Computed values

## willemite-II Si3N4 [I-43d], neutral Si vacancy, 28-atom cell, Si-rich
SCAN results
remark: doubtful: it includes the strain energy of another functional's geometry
defect formation enthalpy ΔH_f: 10.25 eV

## zinc-blende CdTe(110) surface [F-43m, No. 216], film 9.2 angstroms in thickness
r2SCAN results
VBM depth below vacuum: 5.52 eV
expt.: ionisation energy 5.78 eV ((110) face)

## orthorhombic Nb3V2N5(010) surface [Amm2, No. 38], film 14.3 angstroms in thickness
PBEsol results
average nearest-neighbour interatomic distance: 2.100 Å
film thickness measured between the outermost atomic centers: 12.73 Å
minimum distance between any two atoms: 2.034 Å

## orthorhombic SiC [Imm2, No. 44], neutral carbon-on-silicon antisite defect (CSi), (110)-oriented, in-plane biaxial strain of +2.25%, supercell size 32 atoms
WC results
theoretical maximum gap around the Fermi energy: 1.135 eV
theoretical occupied-unoccupied gap: 1.135 eV
expt.: undoped SiC (4-layer polytype, P63mc): band gap 3.27 eV (optical)

## monoclinic PtPdTe4 [P2_1/c, No. 14]
PET-MAD-S 1.6 (machine-learned potential) results
atomic volume: 25.0 A^3/atom

## monoclinic HfSnO4(010) surface [P2_1/c, No. 14], film 9.6 angstroms in thickness
PBEsol results
E_surf: 1.39 J/m2

## monoclinic ordered PbSe0.8Te0.2(100) surface [C2/m, No. 12], film 12.6 angstroms in thickness
optB86b-vdW results
VBM depth below vacuum: 4.74 eV

## rhombohedral Na4TlCl4Br(11-20) surface [R-3m, No. 166], film 4.1 angstroms in thickness
PBE results
EA: 2.14 eV

## SnGe2Si3N8 [Pm], neutral Ge vacancy (site 1 of 2), 28-atom cell, from the pure elements
MACE-MPA-0 (machine-learned potential) results
defect formation enthalpy ΔH_f: 7.83 eV

## NiAs-type MgTe [P63/mmc], (10-10) surface, 14.7 Å film
PBE results
VBM depth below vacuum: 5.66 eV

## tetragonal ordered W0.75Mo0.25O3 [P4, No. 75], nitrogen substituting for oxygen (NO) (site 6 of 6), on 1 of 24 sublattice sites
PBEsol results
maximum local spin moment: 0.402 μ_B

## MoSi2-type Cr2Al(110) surface, film 10.3 angstroms in thickness
LDA results
remark: doubtful
theoretical band gap: 0.00 eV

## TiBiFe2O6 [R3]
r2SCAN results
remark: not the ground state
maximum local spin moment: 3.920 μ_B

## Cu2WS2Se2 [Fmm2], sheet, 1 layer
PBE results
theoretical smallest valence-to-conduction band gap at the same k-point: 1.776 eV

## Pb3C2Ge [P3m1], (11-20) surface, 8.0 Å film
PBE results
E_surf: 0.49 J/m2

## rhombohedral CoNiSi4(11-20) surface [R-3m, No. 166], film 7.5 angstroms in thickness
SevenNet-l3i5 (machine-learned potential) results
E_surf: 1.42 J/m2